Compound, Space group, System, Method, Remark, Result, measured
rock-salt calcium selenide, -, -, optB88-vdW, -, volume 26.0 Å³/atom, -
TaSiC2, R3m, -, LAK, -, density of states within about 0.2 eV of the Fermi level 0.345 states/eV per atom; mean Fermi velocity 3.832 10⁵ m/s, -
CsCl-type YZn, -, -, DFT (PBE), -, bulk modulus 62 GPa, "bulk modulus 64.2 GPa (single crystal, from single-crystal elastic constants)"
trigonal BeZnSeTe, P3m1, -, PET-MAD-S 1.6 (machine-learned potential), without LO-TO splitting, top optical phonon 497 cm-1, -
lithium fluoride, -, "+1% biaxial strain in the (111) plane, other dimensions held", SCAN, doubtful, hole mass (harmonic mean over directions) 2.348 m_e, -
Ga3AlP4, P-43m, on the lattice of Ga3AlAs4, GLLB-SC, -, calculated band gap 2.18 eV, -
cubic rubidium potassium fluoride (Rb₃KF₄), Pm-3m, -, DFT (PBEsol), -, birefringence (extraordinary less ordinary index) 0.000, -
rock-salt ZrN, Fm-3m, -3% biaxial strain in the (001) plane, DFT (PBE), -, volume 11.6 Å³/atom, unstrained ZrN (Fm-3m): volume 11.99 Å³/atom (diffraction)
rutile-type magnesium hydride, -, -, DFT-LDA, -, elastic constant C33 139.1 GPa; elastic constant C44 38.21 GPa; Poisson's ratio (Hill average) 0.243; longitudinal speed of sound in a polycrystal 8.158 km/s; transverse speed of sound in a polycrystal 4.754 km/s; elastic Debye temperature 735.9 K, -
BN, F-43m, -2% biaxial strain in the (110) plane, WC, -, "hole mass (harmonic mean over directions) 0.525 m_e; energy relative to the unstrained cell 16.06 meV/atom; mean in-plane stress, positive in tension -22.20 GPa", -
cubic potassium bromide, Fm-3m, on the lattice of RbBr, PBE+SOC, -, calculated smallest direct gap 4.000 eV, unstrained KBr (Fm-3m): optical gap 6.7 eV (lowest absorption peak)
cubic strontium selenide, Fm-3m, on the lattice of BaSe, B3PW91, -, calculated smallest direct gap 3.499 eV, "unstrained SrSe (NaCl type, Fm-3m): smallest direct gap 4.47 eV (single crystal, 2 K, direct gap at X point)"